Calculated properties

- AuRb₂O₂ [I4/mmm, tetragonal]: r2SCAN+rVV10 computed E_g 0.31 eV
- NpAc₂BaN₅ [Immm, orthorhombic]: r²SCAN computed E_g 0.35 eV
- CrZnTlCl₆ [P312, trigonal]: HSE computed E_g 3.35 eV
- KO₂ [Immm, orthorhombic]: HSE computed E_g 1.85 eV
- Na₄Ge₂Te₅ [P-1, triclinic]: HSE computed E_g 1.74 eV
- Ti₄CaTe₈ [R-3m, rhombohedral]: HSE computed E_g 0.00 eV
- Cm₂PoO₂ [I4/mmm, tetragonal]: HSE computed E_g 1.37 eV
- RhSbAs [P2₁/c, monoclinic]: HSE computed E_g 0.59 eV; vs experiment: band gap = 0.4 eV (ceramic, 300 to 500 K, approximate thermal gap, sintered sample, resistivity vs temperature)
- Sn₂InPd [P2₁/m, monoclinic]: r²SCAN computed E_g 0.00 eV
- Tl2AgMnCl6 [I4/m]: HSE computed E_g 0.00 eV
- La₂PN₄ [Pnma, orthorhombic]: HSE computed E_g 0.00 eV
- CrPt2Al4 [R-3m]: r²SCAN computed E_g 0.00 eV
- ZnAs [Pbca, orthorhombic]: HSE computed E_g 0.90 eV; vs experiment: band gap = 0.9 eV (diffuse reflectance)
- RaMnAs₂O₈ [C2/m, monoclinic]: HSE computed E_g 3.60 eV
- Sc₄AuN₃ [P6₃/mmc, hexagonal]: HSE computed E_g 0.00 eV
- TaMnCa₂O₆ [P-1, triclinic]: HSE computed E_g 2.93 eV
- C₃₀H₃₂Cl₂Cu₂N₆O₂S₂ [C2/m, monoclinic]: HSE computed E_g 2.54 eV
- Pu₂LiK₃S₆ [C2/m, monoclinic]: r2SCAN+rVV10 computed E_g 0.59 eV
- Mg₇La₂ [R-3m, rhombohedral]: r²SCAN computed E_g 0.00 eV
- Tl₂KCs₃F₉ [P-3m1, trigonal]: r²SCAN computed E_g 0.00 eV
- NaKRbH₃ [P2₁/m, monoclinic]: HSE computed E_g 4.10 eV
- rock salt TbN: HSE (remark: 4f levels left out) computed E_g 0.79 eV
- UAg₂Y₂Se₆ [P-1, triclinic]: HSE computed E_g 2.16 eV
- Cs2AuBr5 [I4mm]: HSE computed E_g 1.52 eV
- Bi₆ZnO₁₅P₂ [C2, monoclinic]: HSE computed E_g 4.06 eV
- OsTlO₃ [R-3, rhombohedral]: HSE computed E_g 1.97 eV
- NdSrIO₆ [P-31c, trigonal]: HSE (remark: 4f levels left out) computed E_g 4.50 eV
- C₈H₉N₃ [P2₁/c, monoclinic]: r2SCAN+rVV10 computed E_g 3.03 eV
- AgRuY₃ [C2/m, monoclinic]: r²SCAN computed E_g 0.00 eV
- Ba2YAg5Se6 [C2/m]: HSE computed E_g 1.92 eV
- Zn₄RuBa₂ [I4/mmm, tetragonal]: r²SCAN computed E_g 0.00 eV
- NiPt6Ge [Fmmm]: r²SCAN computed E_g 0.00 eV